[r²SCAN] tetragonal Al2AuTi (No. 123), (101)-oriented surface: work function Φ = 4.3 eV
[the study of a defect (r2SCAN, against HSE06's band edges)] cubic thallium astatide (No. 225), H interstitial defect (H_{i}): defect formation energy at mid-gap under the most favorable growth conditions = 2.12 eV
[r²SCAN] rhombohedral InLa3O6 (No. 146): computed minimum direct energy gap = 4.39 eV
[r2SCAN+rVV10] Mg3Zn12AlOF31 (P1): bulk elastic modulus = 112 GPa
[r²SCAN] monoclinic PtNi2 (No. 15): bulk elastic modulus = 227 GPa
[r²SCAN] rhombohedral Zn3Mg17Y3Ca3Li3 (No. 160), NSP calculation: computed E_g = 0.0 eV
[the study of doping limits (r2SCAN+rVV10, against HSE06's band edges)] triclinic GaLiSiTeSe3 (No. 1): p-type doping limit above the VBM = 0.94 eV, E_CBM − E_pin for n-type doping = 1.26 eV, doping limit (lesser of n-type and p-type) = 0.94 eV
[r²SCAN] tetragonal PdZn2K2O4 (No. 84): computed E_g = 0.4 eV
[r²SCAN] cubic AlFeMnW (No. 216): rigidity modulus = 164 GPa, Young modulus = 409 GPa
[r²SCAN] hexagonal TaTi2CsS6 (No. 188): bulk elastic modulus = 34 GPa
[HSE06+D3] monoclinic SbAsSe3 (No. 14): formation enthalpy = -0.2 eV per atom
[r2SCAN+rVV10] Bi2O3 (Pnma): average volume per atom = 16 Å3/atom [measured: Bi2O3 (P-421c): volume 16.91 Å³/atom (diffraction)]
[r²SCAN] orthorhombic YLaSrO4 (No. 62): formation enthalpy = -3.5 eV per atom
[LDA] monoclinic lanthanum tungsten nitride (No. 15): bulk elastic modulus = 96 GPa
[r²SCAN] orthorhombic Sn3Pt2CoHf3 (No. 44): rigidity modulus = 60 GPa, Young modulus = 159 GPa
[r2SCAN+rVV10] trigonal SnIn3Te3I2 (No. 156): average volume per atom = 37 Å3/atom